Formula & Space group & Case & Functional & Remark & Result & observed \\
\hline
ordered Mg₀.₂₅Zn₀.₇₅O & Amm2, no. 38 & - & WC & - & calculated lowest direct bandgap 1.380 eV & Mg0.25Zn0.75O (alloy, P63mc): band gap = 3.83 eV (film, optical absorption) \\
trigonal Te & P3121 & +2.25% uniaxial strain along [1-100] & DFT-PBEsol & - & ⟨ε⊥⟩ -0.573 % & - \\
ZrO₂ (zirconium oxide) & I4₁/amd, no. 141 & constrained to the TiO₂ lattice & DFT-PBE & without LO-TO splitting & highest phonon wavenumber at q = 0 (without LO–TO splitting) 852 1/cm & unstrained ZrO2 (monoclinic, P21/c): highest zone-centre phonon = 753 cm⁻¹ (powder, Raman spectroscopy) \\
LaYGa₂O₆ (lanthanum yttrium gallium oxide) & I-42m, no. 121 & - & hybrid DFT (HSE06) & - & calculated band gap 5.13 eV & - \\
OsTcO₆ (osmium technetium oxide) & P4/mmm, no. 123 & uniaxial strain ∥ [001]: +0.5% & PET-OMAD-S (machine-learned potential) & - & volume 13.0 Å3/atom & - \\
Pt4Se7Te & Cm & -2.4% biaxial strain in the (001) plane, other dimensions held & r2SCAN+D3(BJ) & - & average distance from each atom to its closest neighbor 2.509 Å; shortest Pt nearest-neighbour distance 2.489 Å; maximum distance from Pt to its first-shell neighbors 2.636 Å & - \\
KAgH₂O₂ & Pm, no. 6 & - & revPBE & doubtful: it includes the strain energy of another functional's geometry & formation energy -0.78 eV/atom & - \\
intermetallic PtNi₃Al₄ & Pm, no. 6 & - & DFT-PBEsol & - & calculated density 7.867 g/cm^3; average distance from each atom to its closest neighbor 2.428 Å; a-axis lattice constant 5.061 Å; b lattice parameter 3.907 Å; c 5.359 Å; β (conventional cell) 107.4 deg & - \\
LaPt₂GeSn & Pmm2, no. 25 & +3% strain along the [001] axis, no transverse cell relaxation & DFT-PBEsol & - & calculated band gap 0.00 eV & - \\
intermetallic WAg & Cmmm, no. 65 & - & PBEsol+SOC & doubtful & near-Fermi-level density of states (DOS, window half-width ≈ 0.2 eV) 0.638 states/eV per atom; average Fermi velocity 5.379 10⁵ m/s & - \\
GeSSe & - & ultrathin sheet, isotropic in-plane strain of +3% & hybrid DFT (HSE06) & - & calculated lowest direct bandgap 1.488 eV & - \\
CrMoC (chromium molybdenum carbide) & I-4m2, no. 119 & - & PET-OMat-S (machine-learned potential) & - & volume 11.4 Å3/atom & - \\